{"formula": "AgAl₆Ca", "sg": "P4/mmm", "xc": "DFT-r2SCAN", "cell parameter a [Å]": 4.269, "unit-cell parameter c [Å]": 8.731}
{"formula": "chalcopyrite copper aluminum ditelluride", "xc": "DFT-r2SCAN", "cell parameter a [Å]": 6.045, "unit-cell parameter c [Å]": 11.99, "measured": "a = 5.967, c = 11.8 Å"}
{"formula": "AsGa₃PSb", "sg": "Pm", "case": "Sn on the Ga site (Sn_Ga) (site 6 of 6), 1 in 12", "xc": "DFT-r2SCAN", "cell parameter a [Å]": 5.732, "lattice parameter b [Å]": 4.159, "unit-cell parameter c [Å]": 12.29, "average distance from the dopant site to its 4 nearest neighbors [Å]": 2.661, "change in cell volume per atom [%]": 2.954}
{"formula": "rutile WO2", "sg": "P42/mnm", "xc": "DFT-r2SCAN", "cell parameter a [Å]": 4.966, "unit-cell parameter c [Å]": 2.674, "density ρ [g/cc]": 10.87, "mean nearest-neighbour (NN) spacing [Å]": 1.965, "shortest interatomic contact [Å]": 1.965, "measured": "WO2 (P21/c): density = 11.05 g/cm³"}
{"formula": "silver indium sulfide", "sg": "Pmn2₁", "case": "As on the S site (As_S) (next to 1 Ag and 3 In), 1 in 16", "xc": "DFT-r2SCAN", "cell parameter a [Å]": 4.104, "lattice parameter b [Å]": 8.329, "unit-cell parameter c [Å]": 5.855, "average distance from the dopant site to its 4 nearest neighbors [Å]": 2.603, "change in cell volume per atom [%]": 0.235}
{"formula": "In3PAsSb", "sg": "Pm", "case": "Te substituting for As (site 1 of 2), 1 in 4", "xc": "DFT-r2SCAN", "cell parameter a [Å]": 7.655, "lattice parameter b [Å]": 4.432, "unit-cell parameter c [Å]": 10.83, "average distance from the dopant site to its 4 nearest neighbors [Å]": 2.908, "change in cell volume per atom [%]": 3.293}
{"formula": "Y2C3N6", "sg": "C2/m, No. 12", "case": "substitutional manganese on the yttrium site, 1 in 6", "xc": "DFT-r2SCAN", "cell parameter a [Å]": 14.37, "lattice parameter b [Å]": 3.717, "unit-cell parameter c [Å]": 5.205, "change in cell volume per atom [%]": -2.052}
{"formula": "Al₂N₂Ti₃V", "sg": "P3m1", "xc": "DFT-r2SCAN", "cell parameter a [Å]": 2.943, "unit-cell parameter c [Å]": 13.51, "density ρ [g/cc]": 4.534, "mean nearest-neighbour (NN) spacing [Å]": 2.231, "shortest interatomic contact [Å]": 2.025}
{"formula": "Al₂NP", "sg": "Cm", "case": "Zn on the Al site (Zn_Al) (site 2 of 4), 16.7% Zn", "xc": "DFT-PBEsol", "cell parameter a [Å]": 6.096, "lattice parameter b [Å]": 10.53, "unit-cell parameter c [Å]": 5.449, "mean nearest-neighbor distance dNN of the dopant site [Å]": 1.989, "change in cell volume per atom [%]": -0.256}
{"formula": "fluorite-type PtAl2", "sg": "Fm-3m", "case": "W substituting for Pt, 1 in 8", "xc": "DFT-r2SCAN", "cell parameter a [Å]": 5.930, "average distance from the dopant site to its 8 nearest neighbors [Å]": 2.596, "change in cell volume per atom [%]": 1.337}
{"formula": "Si3GeSn2", "sg": "P3m1", "xc": "DFT-r2SCAN", "cell parameter a [Å]": 4.104, "unit-cell parameter c [Å]": 20.62}
{"formula": "anti-CdI2-type tantalum hemicarbide", "case": "Ga on the Ta site (Ga_Ta), 1 in 18", "xc": "DFT-r2SCAN", "cell parameter a [Å]": 3.105, "unit-cell parameter c [Å]": 4.945, "average distance from the dopant site to its 3 nearest neighbors [Å]": 2.414, "change in cell volume per atom [%]": -0.241}
{"formula": "D03 Fe₃Ga", "xc": "DFT-PBEsol", "cell parameter a [Å]": 5.667, "measured": "a = 5.812 Å"}
{"formula": "Co₂LiO₄", "sg": "Fd3̄m", "xc": "DFT-r2SCAN", "cell parameter a [Å]": 7.925}
{"formula": "Ir₂PdZn₄", "sg": "I4/mmm", "xc": "DFT-r2SCAN", "cell parameter a [Å]": 5.956, "unit-cell parameter c [Å]": 5.922}
{"formula": "Y3AgAl3Ge2", "sg": "P-62m", "xc": "DFT-r2SCAN", "cell parameter a [Å]": 7.033, "unit-cell parameter c [Å]": 4.278, "density ρ [g/cc]": 5.444, "mean nearest-neighbour (NN) spacing [Å]": 2.788, "shortest interatomic contact [Å]": 2.715}